Computed values

crystal, symmetry, case, functional, remark, result, observed
CaInAs, P3m1, -, RPBE, doubtful: the gap is so narrow that the bands may be inverted, effective mass of electrons 0.25 m0, -
LuCs3Cl3Br3, No. 160, P = 1.5 GPa, DFT (PBE), -, effective mass of electrons 0.39 m0, -
TaLuLa2O7, No. 65, -, r2SCAN meta-GGA, doubtful: it includes the strain energy of another functional's geometry, heat of formation -3.61 eV/atom, -
ZrSi2GeO8, P-1, -, r2SCAN meta-GGA, -, calculated density 5.165 g/cc; average nearest-neighbour interatomic distance 1.811 Å; lattice parameter a 4.425 Å; cell length b 5.219 Å; c 5.221 Å; mean bond length between the Zr site and its 6 nearest neighbours 2.064 Å, -
AlRuBi2O6, No. 225, P = 6 GPa, DFT (PBEsol), -, average volume per atom 11.1 Å3/atom, -
PSN, No. 38, -, HSE06 hybrid DFT, -, computed E_g 3.74 eV, "Pb2ScNbO6 (alloy, Pm-3m): band gap = 3.2 eV (optical absorption edge)"
ordered Ga0.25Al0.75N, No. 6, -, r2SCAN meta-GGA, -, lattice parameter a 5.038 Å; cell length b 3.125 Å; c 5.411 Å; calculated density 4.030 g/cc; average nearest-neighbour interatomic distance 1.893 Å, -
TiGeO4, No. 115, -, LDA (VWN), -, computed E_g 1.82 eV, -
ordered Ga0.8In0.2N, No. 166, +0.5% (0001) biaxial strain, DFT (PBEsol), -, average volume per atom 10.1 Å3/atom, -
MnFe2Pt, Pmm2, +3% biaxial strain in the (100) plane, r2SCAN meta-GGA, -, "near-Fermi-level density of states (DOS, window half-width ≈ 0.2 eV) 0.510 states/eV per atom; spin polarisation near the Fermi level -43.16 %; maximum local spin moment 3.727 μ_B", -
palladium ditelluride, -, "ultrathin sheet, in-plane strain: +2%, biaxial", MACE-MPA-0 (machine-learned potential), -, elastic strain energy 5.930 meV per atom; mean normal membrane stress (tension positive) 0.701 N/m, -
AlRuLa2O6, No. 123, -, DFT (PBE), -, net spin moment 0.08 μ_B/atom, -
xanthoconite silver orthothioarsenite, -, uniaxial strain ∥ [001]: -2%, r2SCAN meta-GGA, -, lattice parameter a 12.02 Å; cell length b 6.417 Å; c 16.61 Å; calculated density 5.431 g/cc; average nearest-neighbour interatomic distance 2.360 Å; minimum distance from Ag to its nearest neighbors 2.458 Å, "Ag3AsS3 (C2/c): a = 12.02, b = 6.262, c = 17.08 Å (structure refinement, on the paper's own axes); unstrained Ag3AsS3 (xanthoconite, C2/c): density = 5.5 g/cm³"
D023 Pd3Mn, No. 139, AFM stacking of FM (100) layers, DFT (PBE), -, average volume per atom 15.1 Å3/atom, Pd3Mn (I4/mmm): volume = 14.83 Å³/atom (diffraction)
AlInSc3N5, No. 15, -, r2SCAN+rVV10, -, effective mass of electrons 0.65 m0, -
V7LiO12, No. 12, -, r2SCAN meta-GGA, -, maximum local spin moment 1.890 μ_B, -
Al3Cu2Ni, No. 123, -, DFT-LDA, -, average volume per atom 12.0 Å3/atom, -
Ag2PdSn, Pmmn, -, PET-OMat-S (machine-learned potential), -, average volume per atom 18.2 Å3/atom, -
FeLiP, No. 129, "+4.5% [110] uniaxial strain, lateral dimensions fixed", DFT-LDA, -, "near-Fermi-level density of states (DOS, window half-width ≈ 0.2 eV) 0.498 states/eV per atom", -
ZrCoP2, No. 129, uniaxial strain ∥ [001]: +3%, MACE-MPA-0 (machine-learned potential), -, average volume per atom 14.4 Å3/atom, -
ordered In0.5Ga0.5P, No. 123, -, r2SCAN meta-GGA, -, heat of formation 0.27 eV/atom, -
zinc-blende Si0.5Ge0.5, -, P = 4 GPa, DFT (PBEsol), -, computed E_g 0.39 eV, "Si0.5Ge0.5 (alloy, amorphous): optical gap = 1.45 eV (film, hydrogenated a-Si,Ge:H, about 50 at.% Ge, glow discharge, Tauc plot)"
tetragonal BaTiO3, P4mm, at 4 GPa, rigid-ion Morse (force field), -, enthalpy relative to the Pm-3m phase 0.00 meV per atom, -
NiPd2Si6, No. 71, lattice parameters set to Co2NiSi6 values, DFT-LDA, -, "near-Fermi-level density of states (DOS, window half-width ≈ 0.2 eV) 0.269 states/eV per atom", -
zinc-blende GaAs, F-43m, +3% uniaxial strain along [110], bond-order (force field), -, elastic strain energy 6.674 meV per atom; longitudinal stress in uniaxial tension (+) or compression (−) 3.145 GPa, -
Ga2Ag2SSe3, No. 156, -, PBE+D3(BJ), -, average volume per atom 24.7 Å3/atom, -
ScYN2, No. 123, -, DFT (PBEsol), -, average volume per atom 12.8 Å3/atom, -
B-phase vanadium(IV) oxide, -, -, MACE-MPA-0 (machine-learned potential), -, average volume per atom 12.0 Å3/atom, volume = 11.42 Å³/atom (diffraction)
rutile tin(IV) oxide, No. 136, -1% (001) biaxial strain, HSE06@PBE, -, computed E_g 2.45 eV, SnO2 (P42/mnm): band gap = 3.5 eV (n-type electrode)
FeNi, No. 12, -, DFT (PBE), -, net spin moment 1.62 μ_B/atom, "Fe0.5Ni0.5 (alloy, Fm-3m): saturation moment per atom = 1.65 μB (magnetisation)"
Cd2Zn3SeTe4, R3m, at 1.5 GPa, r2SCAN meta-GGA, -, average volume per atom 29.0 Å3/atom, -
ordered Ta0.5Nb0.5N, No. 174, -, DFT (PBE), doubtful, "near-Fermi-level density of states (DOS, window half-width ≈ 0.4 eV) 0.131 states/eV per atom", -